Simulation summary

## Zn2Bi (No. 191)
DFT-PBE results
calculated electronic band gap: 0.00 eV

## InGa3TeSe3 (No. 156), under biaxial strain of +1.5% in the (0001) plane
GW (G₀W₀@PBE) results
calculated electronic band gap: 0.53 eV

## Ru2CoAl3 (No. 164)
WC results
calculated electronic band gap: 0.00 eV

## GaAlO3 (No. 146), in the InAlO3 lattice
PBE0@PBE results
calculated electronic band gap: 4.85 eV
measured: GaAlO3 (alloy, R-3c): band gap = 6.45 eV (film, XPS energy-loss onset)

## Bi2Se3, sheet
rev-vdW-DF2 results
calculated electronic band gap: 0.90 eV

## SiWO5 (No. 107), under 3 GPa
HSEsol results
calculated electronic band gap: 3.04 eV

## CsInSeTe (No. 69)
DFT-PBEsol results
calculated electronic band gap: 1.28 eV

## Al8Te2Se3S3 (No. 156)
PBE0 results
calculated electronic band gap: 1.74 eV

## SrH4O3 (Pmc21), +1.6% biaxial strain in the (100) plane
optB88-vdW results
calculated electronic band gap: 4.40 eV

## AuPd4In3 (No. 187), in the AuAg4In3 lattice
DFT-PBEsol results
calculated electronic band gap: 0.00 eV

## TiSi2C3 (No. 186)
DFT (LDA) results
calculated electronic band gap: 1.05 eV

## MgZnGe2O6 (No. 146), +1.6% strain along the [0001] axis, no transverse cell relaxation
HSE06@PBE results
calculated electronic band gap: 4.70 eV